{"formula": "manganese tetraboride", "sg": "Immm", "case": "(100) biaxial strain, ε = -2.4%", "xc": "r2SCAN meta-GGA", "atomic volume [Å³/atom]": 7.0, "measured": "unstrained MnB4 (C2/m): volume = 7.33 Å³/atom (diffraction)"}